When zirconium niobium tungsten carbide (ZrNbWC3) [P3m1] is calculated with MACE-MPA-0 (machine-learned potential), the average volume per atom is 12 Å³ per atom.
When Mo [Fm-3m] is calculated with GGA-PBEsol, the DOS within ~0.2 eV of EF is 1.230 states/eV per atom and the average electron speed at the Fermi level is 5.575 10⁵ m/s.
When Sb2Te3 [R-3m] is calculated with DFT-LDA, the C44 is 48.99 GPa.
We ran GGA-PBE on SiO2 [P6222] (+2% biaxial strain in the (0001) plane) and found that its E(ε) − E(0) is 4.877 meV/atom and its mean biaxial stress (tension positive) is 2.909 GPa.
When L12 VRh3 is calculated with r²SCAN, the DOS within ~0.2 eV of EF is 0.554 states/eV per atom, the average electron speed at the Fermi level is 5.125 10⁵ m/s, the Voigt–Reuss–Hill shear modulus is 171.5 GPa, the E_VRH is 427.2 GPa, the C11 is 444.9 GPa and the C12 is 197.1 GPa.
When indium gallium arsenide (InGa2As3) [I-4m2] is calculated with DFT-LDA, the ΔHf is -0.3 eV per atom.
We ran GGA-PBE on a sheet of MoSTe (+2% uniaxial strain along a shortest lattice vector, other dimensions held) (remark: doubtful) and found that its valence band maximum below the vacuum level is 5.8 eV.
When potassium copper oxide (KCuO) [I4/mmm] (constrained to the RbCuO lattice) is calculated with GGA-PBEsol (remark: doubtful), the directionally averaged hole effective mass (harmonic mean) is 4.743 m0.
We ran PET-MAD-S 1.6+D3(BJ) (machine-learned potential) on a 2D slab of WMoS2Se2 (+3.2% uniaxial strain along the shortest lattice vector, other dimensions fixed) and found that its E(ε) − E(0) is 12.33 meV/atom and its 2D uniaxial stress σ (positive in tension) is 3.894 N/m.
When Al2O3 [Pna21] is calculated with r²SCAN, the calculated lowest direct bandgap is 5.993 eV. In experiments on Al2O3 (α, R-3c), the band gap is 8.8 eV (direct).
We ran GGA-PBEsol on hafnium zirconium vanadium selenide (HfZr2VSe8) [R3m] (under 4 GPa pressure) and found that its magnetization M is 0.1 μB/atom.
We ran GGA-PBEsol on W2Mo2BP [P21] and found that its ΔHf is -0.2 eV per atom.
We ran GGA-PBEsol on wurtzite ZnO [P63mc] and found that its C33 is 213.9 GPa, its C44 is 36.27 GPa, its Poisson's ratio (Voigt–Reuss–Hill average) is 0.372, its longitudinal wave velocity of the polycrystalline aggregate is 5.927 km s⁻¹, its polycrystalline transverse sound velocity is 2.673 km s⁻¹ and its Debye temperature from elastic wave velocities is 393.6 K. As measured, ZnO (P63mc) has a C33 of 210.9 GPa (zincite, single crystal, 298 K), a C44 of 42.5 GPa (hexagonal (6mm), single crystal), a Poisson's ratio of 0.345 (isotropic average of measured elastic constants), a longitudinal speed of sound of 6400 m/s (hexagonal, point group 6mm, single crystal, extensional mode), a transverse speed of sound of 2835 m/s (ceramic, microwave sintered, extrapolated to zero porosity, ultrasonic velocity) and a Debye temperature of 416 K (wurtzite, calorimetric, low-temperature limit).
We ran DFT-LDA on Sn2SiGe3 [Imm2] (biaxially strained by +0.5% in the (001) plane) and found that its DOS within ~0.2 eV of EF is 0.031 states/eV per atom, its E(ε) − E(0) is 0.443 meV/atom and its mean biaxial stress (tension positive) is 0.564 GPa.
We ran DFT-LDA on copper phosphide (CuP2) [P21/c] (+1.6% [010] uniaxial strain) and found that its effective mass of electrons is 0.71 m0.
When lanthanum zinc titanium oxide (La2ZnTiO6) [Fm-3m] is calculated with GGA-PBE (remark: doubtful: it includes the strain energy of another functional's geometry), the ΔHf is -2.9 eV per atom.